Calculated properties

Compound  Space group  Case  Method  Result  experiment
Rb5PH2  P4/mmm  -  HSE06@PBE  calculated band gap 1.0 eV  -
BaS  P63/mmc  started as wurtzite  DFT-PBEsol  volume 39 Å³ per atom  BaS (Fm-3m): volume 32.58 Å³/atom (diffraction)